According to r2SCAN linear response, mean field, Fe₄Mn₂Cs₃As₆ in Immm, #71 (transition: Néel) has a mean-field Néel temperature by linear response of 1555 K. According to r2SCAN+U, LaYCoAlO6 in P21 has a theoretical least direct gap of 2.81 eV. According to DFT (r2SCAN), KYbMg2O4 in P4/mmm has a largest atomic moment of 0.86 μB, a magnetisation of 0.00 T and a lead of parallel spins over the best other order of -5 meV per magnetic atom. According to GW (G₀W₀@r2SCAN), Li5NS in P4/mmm (start: r²SCAN) has a theoretical band gap of 3.2 eV. According to DFT-PBE, GdC2 in P42/mnm has a largest atomic moment of 6.80 μB, a magnetisation of 0.00 T, a size of the spin polarisation at Fermi level of 0.0 % and a lead of parallel spins over the best other order of -24 meV per magnetic atom. According to HSE06 with spin-orbit coupling, Au₂PbBr₄ in P1̄, #2 has an excess of the least direct gap over the band gap with spin-orbit coupling in HSE06 of 0.08 eV. At the DFT (r2SCAN) level, CoB in I4₁/amd, #141 shows a volume of 8 Å³/atom. In the lab, CoB (Pnma) shows a volume of 7.86 Å³/atom (diffraction). According to DFT (r2SCAN), A15 AuV₃ has a density of 9.97 g/cm³, a cohesive energy of 4.48 eV/atom and a states at Fermi level of 1.23 per eV per atom. At the DFT (r2SCAN) level, Mn₂NaSbTe in P4mm, #99 shows a volume of 29 Å³/atom. According to rev-vdW-DF2, PtTl₂As₂S₆ in P3̄, #147 has a net magnetic moment of 0.0 μB/atom. According to PBEsol+DMFT at 600 K, paramagnetic, Mn₃BaO₄ in I4̄2m, #121 (double counting: following, kelvin: 600) has a paramagnet's gap by DMFT of 2.5 eV, a paramagnet's largest lasting local moment along one axis by DMFT of 4.8 μB and a largest instantaneous local moment along one axis by DMFT of 4.82 μB. At the hybrid DFT (HSE06) level, fergusonite LuNbO4 in C2/c shows a theoretical least direct gap of 5.41 eV, a density of 7.73 g/cm³ and an energy above competing phases of -90 meV/atom. According to r2SCAN+rVV10, CoNa₂S₂ in Ibam, #72 has a density of 2.83 g/cm³, an energy above competing phases of 2 meV/atom and a cohesive energy of 3.65 eV/atom. According to PBEsol+DMFT at 600 K, paramagnetic, Ni₄La₃CaO₁₂ in P4̄2m, #111 (double counting: following, kelvin: 600) has a paramagnet's gap by DMFT of 0.0 eV, a mass enhancement by DMFT of 2.0, an electronic heat capacity coefficient γ by DMFT, per formula unit of 25.6 mJ/(mol K²), a paramagnet's largest lasting local moment along one axis by DMFT of 0.4 μB and a largest instantaneous local moment along one axis by DMFT of 1.29 μB. According to DFT (r2SCAN), Ba3Mn4Ni2P6 in Fmmm has a largest atomic moment of 3.38 μB, a magnetisation of 0.00 T, a size of the spin polarisation at Fermi level of 0.0 % and a lead of parallel spins over the best other order of -222 meV per magnetic atom. At the DFT (r2SCAN) level, ThOCN₂ in C2/m, #12 shows a volume of 15 Å³/atom.